Crystal  Space group  System  Method  Remark  Result  experiment
t-Te  -  -  PET-OMat-S (machine-learned potential)  -  volume 35 Å³ per atom  volume 33.77 Å³/atom (diffraction)
VRbCl3  P6_3/mmc  +2.25% biaxial strain in the (0001) plane  MACE-MPA-0 (machine-learned potential)  -  lowest optical phonon at the zone centre (negative if imaginary) 21.73 cm⁻¹  -
AlNi2Ag  F-43m  at 12 GPa  LAK  -  density of states within about 0.2 eV of the Fermi level 0.549 states/eV per atom; mean Fermi velocity 5.905 10⁵ m/s  -
SnW3S4Se4  Pmm2  -  PBE+D3(BJ)  -  density of states within about 0.4 eV of the Fermi level 0.229 states/eV per atom  -
TiHfPb2O6  P4/mmm  -  DFT-PBE  -  volume 13 Å³ per atom  -
Al4AsP3  P-43m  -  DFT-r2SCAN  -  lowest optical phonon at the zone centre (negative if imaginary) 126.8 cm⁻¹  -
Li3In2Bi2  C2/m  -  DFT-r2SCAN  -  computed band gap 0.0 eV  -
GeBiSbTe4  R-3m  +1% uniaxial strain along [1-100]  r²SCAN+rVV10  -  hole mass (harmonic mean over directions) 0.081 m_e  -
VBiC2  P6_3mc  -  PBE+D3(BJ)  -  volume 17 Å³ per atom  -
Ga2B3N3P2  Cm  -  DFT-r2SCAN  -  volume 10 Å³ per atom  -
Sn2GeSiO8  P2/m  +1.5% biaxial strain in the (001) plane  DFT-PBE  -  hole mass (harmonic mean over directions) 1.560 m_e  -
Bi2MnS2Te2  -  sheet  DFT-HSE06  -  computed band gap 1.1 eV  -
C  Fd-3m  at 8 GPa  GFN1-xTB (tight binding)  -  shear modulus (Hill average) 519.6 GPa; Young's modulus (Hill average) 1191 GPa; elastic constant C11 1105 GPa; elastic constant C12 287.8 GPa; elastic constant C44 610.0 GPa  C (cubic, Fd-3m) at ambient pressure: shear modulus 532.23 GPa (298 K, quasi-isotropic), C44 577.4 GPa (298 K); C (diamond, Fd-3m) at ambient pressure: Young's modulus 1180 GPa (polycrystal, CVD diamond), C11 1076 GPa (300 K), C12 125.2 GPa
Tl3Au  Pm-3n  -  DFT-PBE  -  energy of formation 0.1 eV per atom  -
NiCoMn2  Pmmm  +0.75% biaxial strain in the (100) plane  MEAM (force field)  -  energy relative to the unstrained cell 1.123 meV/atom; mean in-plane stress, positive in tension 2.053 GPa  -
ZnMgSi2O6  C2/c  -  DFT-r2SCAN  doubtful  hole mass (harmonic mean over directions) 4.765 m_e  -